Cs2P3 in Fmmm by LAK => volume 36.7 Å³/atom; vs expt.: volume 35.29 Å³/atom (diffraction)
YRhB in C2/c by DFT (r2SCAN) => energy of formation -0.66 eV/atom
SrEu(CO₃)₂ in R-3 by r2SCAN+rVV10 => density 4.23 g/cm³, energy above competing phases 68 meV/atom, cohesive energy 6.09 eV/atom
NaBeAs in P63/mmc by r2SCAN+rVV10 => bulk modulus 49 GPa
Sr₂Lu₂S₅ in Cm by r2SCAN+rVV10 => net moment 0.00 μB/atom
NaCd3SeI5 in Cm by hybrid DFT (HSE06) => theoretical band gap 2.51 eV
PtSiS in Pc by r2SCANh => theoretical least direct gap 2.03 eV, density 8.59 g/cm³
silver(I) orthoborate-I by DFT-PBE => theoretical band gap 0.00 eV
Sc3Pb in Pm-3m by DFT-PBE => volume 23.8 Å³/atom
Th₂Ru₃Os₃B₂ in R-3m by DFT (r2SCAN) => volume 15.4 Å³/atom
Co₂ZrGe in Fm-3m, double counting: fixed, kelvin: 600 by PBEsol+DMFT at 600 K with a fixed double counting => magnetic ions' share of the states at the poorer edge of the gap by DMFT, taken as 0 if there is no gap or a wide band sets it 0.0 %
CoAlSi in Pnma by DFT (r2SCAN) => volume 13.1 Å³/atom
Na₂CoO₃ in C2/m by hybrid DFT (HSE06) => energy of formation -1.27 eV/atom
CsPdF₃ in Pm-3m by DFT (r2SCAN) => magnetisation 0.00 T
KInSn₂ in I-42d by DFT (r2SCAN) => density 4.98 g/cm³, energy above competing phases 31 meV/atom, cohesive energy 2.69 eV/atom
ScIn₂I₇ in P1 by r2SCAN+rVV10 => energy of formation -0.82 eV/atom
Cs₂TlRhF₆ in Fm-3m by DFT (r2SCAN) => net moment 0.00 μB/atom
NaCuS in P6₃/mmc by r2SCAN+rVV10 => volume 17.3 Å³/atom
Tl₂NiVF₆ in I4/mmm by DFT-PBE => energy of formation -1.99 eV/atom
KGdTe₂ in R-3m by r2SCAN+rVV10 => energy of formation -1.64 eV/atom
Gd₄MnFeCl₂ in P3m1 by DFT-PBE => volume 27.3 Å³/atom
FeBe4Zn in F-43m by DFT (r2SCAN) => density 4.71 g/cm³, cohesive energy 3.60 eV/atom, states at Fermi level 0.421 per eV per atom
BaSrAuBi in F-43m by DFT (r2SCAN) => volume 34.1 Å³/atom
Sc2TiB5C in Amm2 by r2SCAN+rVV10 => bulk modulus 229 GPa
potassium vanadium trifluoride in P6₃/mmc by r2SCAN+U => volume 15.4 Å³/atom; vs expt.: KVF3 (Pm-3m): volume 14.10 Å³/atom (diffraction)
SiB₂O₅ in C2 by r2SCAN0 => energy of formation -2.75 eV/atom
ullmannite-type BiIrSe by r2SCAN+D4 => net moment 0.00 μB/atom
K3Mn2P2F in R-3m by DFT (r2SCAN) => volume 24.2 Å³/atom
CsHgF in P4/nmm by r2SCAN+rVV10 => volume 28.0 Å³/atom
LiBa(BF₄)F₂ in P2₁ by DFT-PBE => density 3.65 g/cm³, energy above competing phases 53 meV/atom, cohesive energy 5.09 eV/atom
Na₂GaBO₄ in I-4 by DFT (r2SCAN) => theoretical least direct gap 4.80 eV
C₅H₇S₂Cl in Pnma by r2SCAN+D4 => density 1.60 g/cm³, energy above competing phases 83 meV/atom